Calculated properties

crystal, space group, case, method, calculated band gap [eV], experimental value
CsGeI3, R3m, -, r2SCAN meta-GGA, 1.1, band gap = 1.6 eV
GaAl3N4, #121, start: r²SCAN, GW (G0W0@r2SCAN), 5.3, "Al0.75Ga0.25N (alloy, wurtzite, P63mc): band gap = 5.25 eV (film, 300 K, deep-UV photoluminescence)"